CoNi2Al3 in P4/mmm
functional: DFT-PBEsol
calculated band gap: 0.00 eV

ordered Sn0.5Ge0.5F2 in P2_1
functional: DFT (LDA)
calculated band gap: 3.60 eV

cubic SrTiO3
functional: hybrid DFT (HSE06)
calculated band gap: 3.25 eV
experiment: band gap 3.3 eV (perovskite)

alpha-CuInSe2, (110) surface plane, film 4.1 angstroms in thickness
functional: HSEsol
calculated band gap: 2.23 eV
experiment: bulk CuInSe2 (chalcopyrite, I-42d): band gap 1.04 eV

Bi2 Ni3 Sn2 in C2/m
functional: DFT (LDA)
calculated band gap: 0.00 eV

Eu1 S1 in Fm-3m, (001) surface plane, film 5.7 angstroms in thickness
functional: DFT-PBEsol
calculated band gap: 0.00 eV
experiment: bulk Eu1 S1 (Fm-3m): band gap 1.65 eV (bulk)

Li1 Pd1, thin (11-20)-oriented layer, ~10 Å thick, outermost Li replaced by Cd
functional: DFT (r2SCAN)
calculated band gap: 0.00 eV

In1 Te1 in R3m, isolated sheet, layer count 1
functional: HSE06@PBE
calculated band gap: 2.22 eV
experiment: In1 Te1 (P63/mmc): band gap 2.1 eV (film, 1 layer, scanning tunnelling spectroscopy)

Al1 Ga2 P3 in Imm2, (100) surface plane, film 7.7 angstroms in thickness
functional: DFT-PBEsol
calculated band gap: 1.18 eV

ordered Bi2Se0.5S2.5 in Pm, isolated sheet, 3 layers thick
functional: r²SCAN+D4
calculated band gap: 0.81 eV

Al3 In2 N9 Sc3 Y1 in P31m
functional: SCAN
calculated band gap: 2.02 eV

Ti2N in Fddd
functional: DFT-PBE
calculated band gap: 0.00 eV

Bi2 S1 Se2 in R-3m, isolated sheet, 3 layers thick
functional: hybrid DFT (HSE06)
calculated band gap: 0.81 eV

wurtzite AlN in P63mc, (10-10) surface, 5.4 Å film
functional: RPBE
calculated band gap: 2.60 eV
experiment: bulk AlN (wurtzite, P63mc): band gap 6.09 eV (single crystal, 10 K, spectroscopic ellipsometry and photoluminescence)

Li3Ga2AlO6 in C2/m, (100) surface, 4.3 Å film
functional: HSE06@PBE
calculated band gap: 3.92 eV

Hf1 S5 Se1 Sn2, isolated sheet
functional: DFT-PBE
calculated band gap: 0.87 eV

cubic BaTiO3 in Pm-3m
functional: PBE0
calculated band gap: 3.85 eV
experiment: band gap 3.41 eV (thermal gap from high-temperature equilibrium conductivity (above 600 C), conductivity minimum vs PO2)

ZrSnS4, (110) film, about 8 Å thick ({100} on the underlying cubic axes)
functional: DFT-PBEsol
calculated band gap: 0.89 eV

3C-SiC in F-43m
functional: PBE0
calculated band gap: 3.01 eV
experiment: band gap 2.36 eV (3C, 300 K)

Mo1 N3 W2 in P-62m, (10-10) surface plane, film 8.6 angstroms in thickness
functional: DFT-PBE
calculated band gap: 0.00 eV

Al2 In1 P3 in Imm2, (100) surface plane, film 4.0 angstroms in thickness
functional: DFT-PBEsol
calculated band gap: 2.05 eV

clinopyroxene MgGeO3 in C2/c
functional: DFT (r2SCAN)
calculated band gap: 3.02 eV
experiment: MgGeO3 (Pbca): optical gap 5.68 eV (polycrystal, 295 K, diffuse reflectance)

Cu1 In1 Na2 P2, thin (001)-oriented layer, ~7 Å thick, outermost Na replaced by Hg
functional: DFT (LDA)
calculated band gap: 0.00 eV

Mo1 N2 Ti1 in P-3m1
functional: AM05
calculated band gap: 0.00 eV